DFT-HSE06 run on monoclinic Hf2Sn3O10 [C2/m] finished: calculated lowest direct bandgap = 4.99 eV
DFT-HSE06 run on rhombohedral BiBO3 [R3m] finished: calculated lowest direct bandgap = 4.78 eV
r2SCAN+U run on monoclinic LiSrFeF6 [P21/c] finished: calculated lowest direct bandgap = 4.03 eV
HSEsol run on WI2Cl4 [P-1] finished: calculated lowest direct bandgap = 0.75 eV, mass density = 4.46 g/cm³
r2SCAN+U run on CrNbF6 [P-1] finished: calculated lowest direct bandgap = 1.01 eV
DFT-r2SCAN run on orthorhombic YNb3O6 [Immm] finished: calculated lowest direct bandgap = 0.32 eV
PBE0 run on orthorhombic Na2Ca2(CO3)3 [Amm2] finished: calculated lowest direct bandgap = 7.35 eV, mass density = 2.61 g/cm³, formation energy ΔE_cp relative to the most competing phases = -5 meV/atom; vs lab value: optical gap = 6.05 eV (powder, UV cutoff edge in diffuse reflectance), density = 2.63 g/cm³ (shortite)
DFT-HSE06 run on CsI2Br [Pnma] finished: calculated lowest direct bandgap = 2.87 eV
DFT-HSE06 run on ilmenite-type LiTaO3 finished: calculated lowest direct bandgap = 6.12 eV; vs lab value: LiTaO3 (R3c): smallest direct gap = 4.9 eV (298 K)
HSEsol run on orthorhombic Rb3PS4 [Pnma] finished: calculated lowest direct bandgap = 4.03 eV, mass density = 2.96 g/cm³, formation energy ΔE_cp relative to the most competing phases = -71 meV/atom
DFT-HSE06 run on orthorhombic CsRbTeS2 [Pmn21] finished: calculated lowest direct bandgap = 1.82 eV
DFT-r2SCAN run on Ba2Ca(BO3)2 [C2/m] finished: calculated lowest direct bandgap = 4.81 eV
r2SCAN0 run on monoclinic LiBeF3 [C2/c] finished: calculated lowest direct bandgap = 12.07 eV
DFT-PBE run on CsB2F7 [P1] finished: calculated lowest direct bandgap = 7.57 eV
DFT-HSE06 run on tetragonal RbAuBr2 [I-42m] finished: calculated lowest direct bandgap = 3.94 eV
DFT-PBE run on Ag2Se [I4132] finished: calculated lowest direct bandgap = 1.79 eV; vs lab value: Ag2Se (P212121): band gap = 0.07 eV (approximate)
DFT-r2SCAN run on rhombohedral RbNbF6 [R-3] finished: calculated lowest direct bandgap = 6.19 eV
DFT-HSE06 run on monoclinic Ag4PbHgO4 [C2] finished: calculated lowest direct bandgap = 1.86 eV
DFT-HSE06 run on hexagonal Dy(OH)3 (remark: 4f levels left out) finished: calculated lowest direct bandgap = 5.59 eV
DFT-HSE06 run on rhombohedral SrBi2Te4 [R-3m] finished: calculated lowest direct bandgap = 1.12 eV
DFT-r2SCAN run on trigonal K2CrO4 [P-3m1] finished: calculated lowest direct bandgap = 3.41 eV
DFT-r2SCAN run on trigonal Lu2PH3 [P-3m1] finished: calculated lowest direct bandgap = 1.43 eV
DFT-r2SCAN run on Mn3Mo2F12 [R-3] finished: calculated lowest direct bandgap = 2.61 eV
PBE+U run on monoclinic FeVO(PO4) [C2/c] finished: calculated lowest direct bandgap = 1.42 eV
DFT-HSE06 run on BOF [Pbca] finished: calculated lowest direct bandgap = 11.33 eV
r2SCANh run on Sillén X1 phase BaBiO2Br finished: calculated lowest direct bandgap = 4.32 eV, mass density = 6.55 g/cm³
DFT-HSE06 run on trigonal PbF2 [P31m] finished: calculated lowest direct bandgap = 4.60 eV, mass density = 8.42 g/cm³, formation energy ΔE_cp relative to the most competing phases = 42 meV/atom; vs lab value: PbF2 (CaF2 type, Fm-3m): band gap = 5.0 eV (approximate); PbF2 (phase not stated): density = 8.44 g/cm³ (298 K)
DFT-HSE06 run on tetragonal Ba3In2O6 [I4/mmm] finished: calculated lowest direct bandgap = 2.84 eV
r2SCAN+U run on tetragonal Ra2Fe2O5 [I4/mmm] finished: calculated lowest direct bandgap = 1.19 eV
DFT-HSE06 run on orthorhombic Li2B4O7 [Imm2] finished: calculated lowest direct bandgap = 6.84 eV; vs lab value: Li2B4O7 (I41cd): optical gap = 7.3 eV (absorption edge)
DFT-HSE06 run on rhombohedral La2MgTiO6 [R-3] finished: calculated lowest direct bandgap = 5.02 eV
DFT-HSE06 run on monoclinic AgAsO3 [C2/m] finished: calculated lowest direct bandgap = 2.40 eV